Simulation summary

We ran optB88-vdW on Pt [Cmcm] and found that its average volume per atom is 16 Å^3/atom. Measurements on Pt (Fm-3m) find a volume of 15.08 Å³/atom (diffraction).

When In2Al4AsSb5 [P3m1] is calculated with BLYP, the average volume per atom is 33 Å^3/atom.

When RbCdBiI6 [P312] (at 4.5 GPa) is calculated with LDA, the average volume per atom is 36 Å^3/atom.

When nickel monosilicide [Immm] is calculated with r2SCAN, the average volume per atom is 12 Å^3/atom. Experimentally, NiSi (Pnma) has a volume of 12.09 Å³/atom (diffraction).

We ran PET-OMAD-S (machine-learned potential) on Ba$_2$Sr$_3$Pd [Immm] ((001) in-plane biaxial strain of -2.4%) and found that its average volume per atom is 46 Å^3/atom.

When Sc2InGaS6 [Pm] is calculated with r2SCAN+D3(BJ), the average volume per atom is 24 Å^3/atom.

We ran rMS-RPBEl on SiSn [P-6m2] (at 0.5 GPa) and found that its average volume per atom is 27 Å^3/atom.

When TiMoSi [Ima2] is calculated with PET-MAD-S 1.6 (machine-learned potential), the average volume per atom is 15 Å^3/atom.

We ran PET-MAD-S 1.6 (machine-learned potential) on Ca$_3$SnF$_2$ [Cmcm] and found that its average volume per atom is 23 Å^3/atom.

When ordered HfS$_{1.5}$Se$_{0.5}$ [C2/m] is calculated with rVV10, the average volume per atom is 24 Å^3/atom.

When Nb$_2$Ag [C2/m] is calculated with r2SCAN+SOC, the average volume per atom is 18 Å^3/atom.

We ran HSE06 on ScGa$_2$Zr$_3$N$_6$ [C2/m] and found that its average volume per atom is 11 Å^3/atom.

When NbCo3 [Fmmm] is calculated with r2SCAN, the average volume per atom is 12 Å^3/atom.

When InAlBP$_3$ [Cm] is calculated with PBEsol, the average volume per atom is 18 Å^3/atom.

We ran HSE06 on ordered Hf$_{0.2}$Zr$_{0.8}$ [Immm] ((010) in-plane biaxial strain of +2%) and found that its average volume per atom is 24 Å^3/atom.

When W$_2$Ge$_3$ [I4/mmm] is calculated with LDA, the average volume per atom is 15 Å^3/atom.

When CoIn [Pm-3m] is calculated with HISS (remark: doubtful), the average volume per atom is 18 Å^3/atom.

We ran MACE-MPA-0 (machine-learned potential) on ZnInGaSe$_4$ [I-4] and found that its average volume per atom is 27 Å^3/atom.

When CaPb$_2$TeO$_6$ [C2/m] is calculated with HSE06, the average volume per atom is 14 Å^3/atom.

When silver tetrafluoroborate [Cmcm] is calculated with PET-MAD-S 1.6 (machine-learned potential), the average volume per atom is 13 Å^3/atom. When AgBF4 (Pnma) is measured, the volume is 12.09 Å³/atom (diffraction).

When ordered Mg$_{0.25}$Zn$_{0.75}$Se$_{0.75}$Te$_{0.25}$ [P3m1] ((11-20) in-plane biaxial strain of +1%) is calculated with r2SCAN, the average volume per atom is 25 Å^3/atom.

When CaPdZn [Imma] is calculated with r2SCAN+rVV10+SOC, the average volume per atom is 19 Å^3/atom.

We ran PBEsol on Al$_4$GeO$_8$ [C2/m] (+2% axial strain in the [100] direction) and found that its average volume per atom is 10 Å^3/atom.

We ran LDA on Mg$_2$Zn$_3$HgO$_6$ [C2] and found that its average volume per atom is 10 Å^3/atom.

We ran MACE-MPA-0 (machine-learned potential) on scandium niobate [C2/m] ((001) in-plane biaxial strain of +2.4%) and found that its average volume per atom is 15 Å^3/atom.

When B$_2$NAs [I-42d] is calculated with GFN1-xTB (tight binding), the average volume per atom is 9 Å^3/atom.

We ran r2SCAN+D3(BJ) on trigonal selenium ((10-10) in-plane biaxial strain of -1.5%) and found that its average volume per atom is 27 Å^3/atom. When unstrained Se (P3121) is measured, the volume is 27.26 Å³/atom (diffraction).

We ran HISS on Hf$_2$Ge [I4/mcm] ((001) in-plane biaxial strain of -2%) and found that its average volume per atom is 19 Å^3/atom.

We ran LDA on CsH$_2$I [Pmmn] and found that its average volume per atom is 27 Å^3/atom.

When SrNiLiGa [R3m] is calculated with PBEsol, the average volume per atom is 20 Å^3/atom.

When CuAl [Pmmn] is calculated with PBEsol, the average volume per atom is 13 Å^3/atom. In experiments on CuAl (C2/m), the volume is 14.03 Å³/atom (diffraction).

When Ca$_2$LaTaO$_6$ [R-3] (pressure: 5 GPa) is calculated with optB88-vdW, the average volume per atom is 14 Å^3/atom.